Computed values

B1 AlN, at 3 GPa; PW91; average ε_∞: 5.096; vs experiment: AlN (P63mc) at ambient pressure: electronic permittivity 4.6
tetragonal NbZrCN [P4/mmm, tetragonal]; WC; D(E_F): 0.351 states/eV per atom; average Fermi velocity: 7.914 10⁵ m/s
M'-YTaO4, under biaxial strain of -2.25% in the (001) plane, other dimensions fixed; DFT-PBEsol (remark: doubtful); elastic strain energy: 15.34 meV atom⁻¹
MnP-type PdGe; PET-MAD-S 1.6 (machine-learned potential); cell volume per atom: 16.2 Å3/atom; vs experiment: volume 15.75 Å³/atom (diffraction)
CdSn2GeO4 [Cm]; HSE06@PBE; computed minimum direct band gap: 1.318 eV
β-AgI [P6_3mc, hexagonal]; DFT-PBE; cell volume per atom: 37.7 Å3/atom; vs experiment: volume 34.03 Å³/atom (diffraction)
cubic Cd3Sb2 [Pn-3m, cubic]; DFT-PBEsol; lowest optical phonon frequency at Γ (imaginary shown as negative): -40.66 1/cm
tetragonal CoPdNi2 [I-4m2, tetragonal]; PET-OMat-S (machine-learned potential); cell volume per atom: 12.0 Å3/atom
tetragonal MnFeCo3Ni3 [P4mm, tetragonal], [110] axis strained uniaxially by +1%; PET-OMat-S (machine-learned potential); elastic strain energy: 0.734 meV atom⁻¹; tension-positive uniaxial stress: 2.068 GPa
monoclinic NiVAsO6 [Cc, monoclinic]; BLYP+U; magnetization M: 0.22 μ_B/atom
rhombohedral CoCuSi4 [R-3m, rhombohedral], at 8 GPa; DFT-PBEsol; lattice parameter a: 3.795 Å; lattice parameter c: 18.48 Å; crystal density: 5.074 g/cm3; mean nearest-neighbour (NN) spacing: 2.277 Å; min. Co–1NN distance: 2.242 Å; maximum first-shell bond length around cobalt: 2.296 Å
orthorhombic ordered ZnS0.5Se0.25Te0.25 [Pmm2, orthorhombic], (010) biaxial strain, ε = -3%; DFT-PBEsol; reciprocal of the direction-averaged inverse hole effective mass: 0.278 m_0; elastic strain energy: 16.11 meV atom⁻¹; average of the two in-plane principal stresses (tension taken as positive): -3.817 GPa